Computed values

## tetragonal Rh$_{6}$CoNiAl$_{8}$ (I4/mmm), (001) biaxial strain, ε = -1.5%
HSE06 hybrid DFT results
volume: 12 Å³/atom

## hexagonal MnNi$_{5}$ (P$\bar{6}$2m), (0001) biaxial strain, ε = -0.75%
HSE12s results
remark: doubtful
volume: 13 Å³/atom

## SrMnAl6 (P4/mmm)
MACE-MPA-0 (machine-learned potential) results
volume: 20 Å³/atom

## monoclinic InAl$_{3}$P$_{2}$SbAs (Cm)
HSE06 hybrid DFT results
volume: 24 Å³/atom

## CaTa2O6 (P4/mmm)
revTPSS results
volume: 14 Å³/atom
experimental value: CaTa2O6 (Pnma): volume = 12.41 Å³/atom (diffraction)

## rhombohedral Cu$_{2}$RhF$_{6}$ (R$\bar{3}$)
rVV10 results
volume: 14 Å³/atom

## tetragonal WPd$_{7}$ (I4/mmm)
EAM (force field) results
volume: 15 Å³/atom

## orthorhombic MnAl$_{2}$Ge (Cmcm), (010) biaxial strain, ε = -1.5%
PET-OMat-S (machine-learned potential) results
volume: 15 Å³/atom

## cubic K$_{2}$TaBr$_{6}$ (Fm$\bar{3}$m), -1.2% [110] uniaxial strain
GGA-PBEsol results
volume: 30 Å³/atom

## rhombohedral HgBiP (R3m)
GGA-PBEsol results
volume: 26 Å³/atom

## rhombohedral MgCd$_{2}$Sn$_{2}$Se$_{5}$ (R$\bar{3}$m), R$\bar{3}$m ordering, 40% unlike pairs
r2SCAN meta-GGA results
volume: 24 Å³/atom

## CaMgNiGa2 (P4/mmm), at 6 GPa
DFT-LDA results
volume: 18 Å³/atom

## Nb2ReS3Se3 (Cm, monoclinic)
rVV10 results
volume: 21 Å³/atom

## cubic CsPbBr3 (Pm-3m), -3% uniaxial strain along [001]
PET-OMAD-S (machine-learned potential) results
volume: 40 Å³/atom
experimental value: unstrained CsPbBr3 (Pm-3m): volume = 40.45 Å³/atom (diffraction)

## tetragonal MoNiCuAl (P4mm), (100) biaxial strain, ε = -1%
GGA-PBEsol results
volume: 12 Å³/atom

## tetragonal ordered AlAs$_{0.8}$Sb$_{0.2}$ (I$\bar{4}$)
r²SCAN+D3(BJ) results
volume: 24 Å³/atom